First-principles data

Within r2SCAN0, CdZn$_3$S$_2$Se$_2$ in P3m1, #156 ([1$\bar{1}$00] axis strained uniaxially by +1.2%) is found to have a calculated VBM–CBM gap of 2.73 eV.
Within GGA-PBE, Ge$_3$Si$_3$N$_8$ in Pm, #6 is found to have a calculated VBM–CBM gap of 2.97 eV.
Pb$_7$SeTe$_6$ in C2/m, #12 (under biaxial strain of +1.6% in the (001) plane) was studied in GGA-PBE, where its calculated VBM–CBM gap equals 0.35 eV.
Measurements on TlPbI3 (Cmcm) at ambient pressure find a band gap of 2.25 eV (single crystal). Within GW (G0W0@PBE), TlPbI$_3$ in Pm$\bar{3}$m, #221 (4 GPa) is found to have a calculated VBM–CBM gap of 1.37 eV.
Within LAK, YSc$_2$InN$_4$ in P2/m, #10 (under biaxial strain of +3.6% in the (001) plane) is found to have a calculated VBM–CBM gap of 1.31 eV.
Within r²SCAN, H$_2$InFeO$_4$ in Pm, #6 is found to have a calculated VBM–CBM gap of 1.69 eV.
Within GGA-PBE, Cu$_2$HgSiS$_4$ in I$\bar{4}$, #82 (same cell size and shape as Cu$_2$HgSiSe$_4$) (remark: doubtful: the gap is so narrow that the bands may be crossed or inverted) is found to have a calculated VBM–CBM gap of 0.05 eV.
GeSi2O6 in C2 was studied in r²SCAN, where its calculated VBM–CBM gap equals 5.26 eV.
Within LDA, HfZrO$_4$ in P$\bar{4}$m2, #115 (under biaxial strain of -0.75% in the (001) plane) is found to have a calculated VBM–CBM gap of 4.18 eV.
Within HSE06@PBE, InAlO$_3$ in Cc, #9 is found to have a calculated VBM–CBM gap of 3.80 eV.
YInN$_2$ in R$\bar{3}$m, #166 was studied in HSE06, where its calculated VBM–CBM gap equals 2.83 eV.
Within HSE06, Sr$_2$RuNbO$_6$ in P4/mcc, #124 is found to have a calculated VBM–CBM gap of 0.00 eV.
Within LDA, CuCa₂SbO₄ in P4/mmm (pressurized to 20 GPa) is found to have a calculated VBM–CBM gap of 0.00 eV.
Measurements on unstrained Cu2HgSnSe4 (tetragonal, I-42m) find a band gap of 0.17 eV. stannite-type Cu$_2$HgSnSe$_4$ ([001] axis strained uniaxially by +3%) was studied in r2SCAN0, where its calculated VBM–CBM gap equals 1.11 eV.
MnTiO3 in R3c (at 4 GPa) was studied in BLYP, where its calculated VBM–CBM gap equals 1.09 eV.
Within GGA-PBE, Mn3Co2O5 in R-3m (-2.25% biaxial strain in the (11-20) plane, other dimensions held) is found to have a calculated VBM–CBM gap of 0.00 eV.
Within HSE06@PBE, Ga$_3$P$_2$As in Imm2, #44 ([001] axis strained uniaxially by +1.2%) is found to have a calculated VBM–CBM gap of 1.77 eV.
Within vdW-DF-cx, Fe$_2$CuNi in R$\bar{3}$m, #166 is found to have a calculated VBM–CBM gap of 0.00 eV.
When Mg0.25Zn0.75O (alloy, wurtzite, P63mc) is measured, the band gap is 3.8 eV (film, 300 K, optical absorption). MgZn$_3$O$_4$ in P3m1, #156 ([0001] axis strained uniaxially by -2%) was studied in r²SCAN, where its calculated VBM–CBM gap equals 1.70 eV.
Within r²SCAN, Mn$_4$Se$_3$Te in Pmm2, #25 ([100] axis strained uniaxially by -1.2%) is found to have a calculated VBM–CBM gap of 0.66 eV.
Measurements on Si0.5Ge0.5 (alloy, amorphous) find an optical gap of 1.45 eV (film, hydrogenated a-Si,Ge:H, about 50 at.% Ge, glow discharge, Tauc plot). SiGe in Pmma, #51 was studied in HSEsol, where its calculated VBM–CBM gap equals 0.88 eV.
Mg$_4$As$_2$Se in P$\bar{6}$m2, #187 was studied in GGA-PBEsol, where its calculated VBM–CBM gap equals 0.55 eV.
Within HSE06, VFeP$_2$S$_6$ in C2, #5 (ε$_{biax}$ = +2% in the (001) plane, all other strains zero) is found to have a calculated VBM–CBM gap of 2.34 eV.
β-pyrochlore CsW$_2$O$_6$ (under biaxial strain of +2% in the (001) plane) was studied in GGA-PBEsol, where its calculated VBM–CBM gap equals 0.00 eV.